DFT results

We ran r2SCAN meta-GGA on rhombohedral Y2In2BN5 (space group No. 166) (remark: doubtful: two programs disagree under PBEsol) and found that its formation energy is -0.31 eV per atom.

We ran r2SCAN meta-GGA on zinc-blende HgSe and found that its volume is 29.7 Å³ per atom. In experiments on it, the volume is 28.07 Å³/atom (diffraction).

When monoclinic PtNiS4 (space group No. 10) is calculated with PBEsol+DMFT, the largest lasting moment of a d shell in the paramagnet is 0.081 μB, the largest instantaneous moment of a d shell is 1.019 μB and the mass enhancement of the quasiparticles is 1.090.

When tetragonal MgPt2In (space group No. 139) is calculated with PET-OMat-S (machine-learned potential), the formation energy is -0.67 eV per atom.

When monoclinic Ca2In4SiGe3 (space group No. 8) is calculated with r2SCAN meta-GGA, the volume is 24.9 Å³ per atom.

When Na4RaP2 (space group R-3m) is calculated with HSE06 hybrid DFT (remark: without LO-TO splitting), the highest zone-center phonon is 241 cm⁻¹.

When rhombohedral InGa5B2As8 (space group No. 160) is calculated with MACE-MPA-0 (machine-learned potential), the elastic constant C44 is 27.08 GPa, the Poisson's ratio (Hill average) is 0.301, the Vickers hardness (empirical estimate) is 4.715 GPa, the longitudinal speed of sound in a polycrystal is 4.641 km/s, the transverse speed of sound in a polycrystal is 2.474 km/s and the elastic Debye temperature is 293.4 K.

We ran r2SCAN meta-GGA on hexagonal Ta3V2CN4 (space group No. 187) and found that its resistivity from phonons at 300 K (in the basal plane) is 27.59 μΩ cm, its resistivity from phonons at 300 K (along c) is 309.4 μΩ cm, its electron-phonon coupling constant λ is 0.321 and its electrons' mean free path at 300 K is 5.944 nm.

We ran DFT (PBEsol) on rock-salt SnAs (at 1 GPa) and found that its density of states within about 0.2 eV of the Fermi level is 0.308 states/eV per atom, its mean Fermi velocity is 15.23 10⁵ m/s, its shear modulus (Hill average) is 36.75 GPa, its Young's modulus (Hill average) is 95.38 GPa, its elastic constant C11 is 172.9 GPa and its elastic constant C12 is 31.33 GPa.

When cubic NiCo3 (space group No. 221) is calculated with EAM (force field) (remark: without LO-TO splitting), the highest zone-center phonon is 317 cm⁻¹.

We ran DFT (PBEsol) on monoclinic Cs2Zn2SnTe4 (space group No. 12) and found that its bulk modulus is 23 GPa.

When monoclinic Ac4AsPH4Br2 (space group No. 12) is calculated with DFT-LDA, the computed band gap is 1.14 eV.

When monoclinic RbK3Zn2Se4 (space group No. 8) is calculated with DFT (PBEsol), the lowest optical phonon at the zone centre (negative if imaginary) is 61.42 cm⁻¹, the mean electronic relative permittivity is 4.400 and the long-wavelength refractive index (mean over directions) is 2.098.

When orthorhombic Cd2MgS2Te (space group No. 44) is calculated with r2SCAN meta-GGA, the lowest optical phonon at the zone centre (negative if imaginary) is 44.83 cm⁻¹, the mean lattice thermal conductivity at 300 K is 6.247 W/(m K) and the mean lattice thermal conductivity at 300 K with a single isotope of each element is 6.433 W/(m K).

When TiRuNiAl (space group F-43m) is calculated with r2SCAN meta-GGA, the density of states within about 0.2 eV of the Fermi level is 0.720 states/eV per atom and the mean Fermi velocity is 3.359 10⁵ m/s.

When monoclinic Pb4Be2S3Se3 (space group No. 12) is calculated with r2SCAN meta-GGA, the mean distance from the Be site to its 6 nearest neighbours is 2.573 Å.

When half-Heusler TiCoAs (space group F-43m) (at 16 GPa) is calculated with DD-r2SCANH, the computed band gap is 1.84 eV.

When tetragonal TaPt3 (space group No. 123) is calculated with DFT-LDA, the density of states within about 0.2 eV of the Fermi level is 0.751 states/eV per atom and the mean Fermi velocity is 5.618 10⁵ m/s.

We ran r2SCAN+SOC on hexagonal SrPdAs (space group No. 194) and found that its formation energy is -1.09 eV per atom.

We ran r2SCAN meta-GGA on tetragonal SrAg2SiSe4 (space group No. 121) and found that its density is 5.350 g/cm³, its mean distance to the nearest neighbour is 2.507 Å, its lattice constant a is 7.120 Å, its lattice constant c is 7.926 Å and its mean distance from the Sr site to its 8 nearest neighbours is 3.340 Å.

When orthorhombic ZnSiN2 (space group No. 33) (+1% biaxial strain in the (001) plane, other dimensions held) is calculated with r2SCAN+D3(BJ) (remark: without LO-TO splitting), the highest zone-center phonon is 941 cm⁻¹.

When Y3PdZn2 (space group P-3m1) is calculated with DFT (PBEsol), the lowest optical phonon at the zone centre (negative if imaginary) is 58.70 cm⁻¹, the resistivity from phonons at 300 K (in the basal plane) is 36.04 μΩ cm, the resistivity from phonons at 300 K (along c) is 42.69 μΩ cm, the electron-phonon coupling constant λ is 0.400 and the electrons' mean free path at 300 K is 5.000 nm.

When NiAs-type BaO (space group No. 194) (-3% biaxial strain in the (11-20) plane) is calculated with r2SCAN meta-GGA, the energy relative to the unstrained cell is 15.17 meV/atom and the mean in-plane stress, positive in tension is -3.896 GPa.

When WC-type RuB (+1.2% biaxial strain in the (11-20) plane) is calculated with PET-OMAD-S (machine-learned potential), the energy relative to the unstrained cell is 5.368 meV/atom and the mean in-plane stress, positive in tension is 7.229 GPa.